Computed values

* ordered ZrSe₁.₅S₀.₅, ultrathin sheet, strained -1.5% along both in-plane axes: LDA electron affinity (EA) 5.50 eV
* cubic SnSi₂ (Fm3̄m, No. 225): PBE density of states within about 0.2 eV of the Fermi energy 0.591 states/eV per atom, mean Fermi speed 11.02 10⁵ m/s
* tetragonal BaPbZrHfO₆ (P4mm, No. 99), pressurized to 5 GPa: PBEsol m_e* 0.48 m₀
* Ti2CuAl (P3m1): SevenNet-0 (machine-learned potential) volume 15.8 Å³/atom
* rhombohedral Ga₂NTe (R3̄m, No. 166): PET-OMat-S (machine-learned potential) (remark: without LO-TO splitting) highest optical phonon frequency at Γ 219 cm^-1
* L12 AuCu3 (Pm-3m), at 16 GPa: EAM (force field) volume 12.3 Å³/atom [lab value: AuCu3 (Pm-3m) at ambient pressure: volume = 13.08 Å³/atom (diffraction)]
* trigonal Cd₆S₅Se (P3m1, No. 156): B3LYP computed bandgap 2.13 eV
* trigonal ordered Mg₀.₅Zn₀.₅O (P3m1, No. 156): RPBE E_f -1.98 eV atom⁻¹